Q: What does DFT (PBEsol) give for ScTaO4 (space group P21) (+4.5% (100) biaxial strain, out-of-plane dimension fixed)?
A: The theoretical bandgap is 3.1 eV.

Q: What does DFT (PBEsol) give for HfZrN (space group Cmmm) (-2.4% (100) biaxial strain, out-of-plane dimension fixed)?
A: The theoretical bandgap is 0.0 eV.

Q: What does RPBE+D3 give for SnO2 (space group P3221)?
A: The theoretical bandgap is 1.8 eV.
In experiments on SnO2 (phase not stated), the band gap is 3.5 eV (approximate value, undoped n-type).

Q: What does GW (G0W0@LDA) give for h-BN (at a pressure of 1 GPa)?
A: The theoretical bandgap is 4.8 eV.
When BN (hexagonal, P63/mmc) at ambient pressure is measured, the band gap is 5.96 eV (quasi-direct).

Q: What does r2SCAN meta-GGA give for CuZn2ScSe4 (space group I-42m)?
A: The theoretical bandgap is 1.6 eV.

Task: estimate the PBE+D3(BJ) result for WSeS (space group P-3m1) (+1.2% [1-100] uniaxial strain).
Answer: theoretical bandgap 0.8 eV
Experiment gives WSeS (P3m1) an optical gap of 1.9 eV (film, 1 layer, 0 K, photoluminescence).

Q: What does RPBE give for ordered In0.5Al0.5Sb (space group P-4m2)?
A: The theoretical bandgap is 0.2 eV.

Q: What does PBEsol0 give for K4PtPd (space group R-3m)?
A: The theoretical bandgap is 1.6 eV.

Q: What does DFT (PBEsol) give for RhAuPb4 (space group I422) (-1.6% [110] uniaxial strain)?
A: The theoretical bandgap is 0.0 eV.

Task: estimate the DFT-LDA result for LiAlS2 (space group P3m1).
Answer: theoretical bandgap 1.5 eV

Q: What does DFT-LDA give for HfPtSi2 (space group Pmc21) (-2.4% biaxial strain in the (010) plane) (remark: doubtful: it relaxed to a cell whose proportions differ from the given one's by over 8%)?
A: The theoretical bandgap is 0.0 eV.

Q: What does SCAN give for Si4C3Ge (space group Cm) (-4.5% [100] uniaxial strain)?
A: The theoretical bandgap is 0.0 eV.

Q: What does DFT-LDA give for ZrTiN2 (space group P2/m)?
A: The theoretical bandgap is 0.0 eV.

Q: What does SCAN give for MgCdZn2Te4 (space group Pm) (-2.25% (001) biaxial strain)?
A: The theoretical bandgap is 1.5 eV.

Task: estimate the HSE06@PBE result for ordered GaAs0.25P0.75 (space group P-43m).
Answer: theoretical bandgap 1.9 eV
In experiments on GaAs0.25P0.75 (alloy, F-43m), the band gap is 2.12 eV (300 K, indirect, single-crystal epitaxial film, optical measurement).

Task: estimate the HSE06@PBE result for ordered WS1.5Se0.5 (space group Cm) (-1% [010] uniaxial strain).
Answer: theoretical bandgap 1.3 eV

Q: What does GW (G0W0@PBE) give for half-Heusler LiZnP (+2% (001) biaxial strain)?
A: The theoretical bandgap is 1.6 eV.
Measurements on unstrained LiZnP (half-Heusler, F-43m) find a band gap of 2.04 eV.

Task: estimate the r2SCAN meta-GGA result for Nb3Mo3Co7 (space group R3m) (+2% [0001] uniaxial strain).
Answer: theoretical bandgap 0.0 eV

Q: What does DFT (PBE) give for Pt3CoNi8 (space group Pmmm) (in the Fe3CoNi8 lattice)?
A: The theoretical bandgap is 0.0 eV.

Q: What does r2SCAN meta-GGA give for MoVTe4 (space group P-6m2) (-0.75% (0001) biaxial strain)?
A: The theoretical bandgap is 0.2 eV.

Task: estimate the r2SCAN meta-GGA result for Cd2MnSeTe2 (space group Imm2) (-3% (001) biaxial strain).
Answer: theoretical bandgap 0.8 eV

Task: estimate the WC result for hexagonal MoP (at a pressure of 5 GPa).
Answer: theoretical bandgap 0.0 eV
As measured, MoP (P-6m2) at ambient pressure has a band gap of 0 eV (a metal, no gap).

Task: estimate the DFT (PBEsol) result for HfTiSi2 (space group P21/m) (+2% biaxial strain in the (100) plane).
Answer: theoretical bandgap 0.0 eV

Task: estimate the r2SCAN meta-GGA result for NbZrCN (space group P4/mmm) (-1.5% [100] uniaxial strain).
Answer: theoretical bandgap 0.0 eV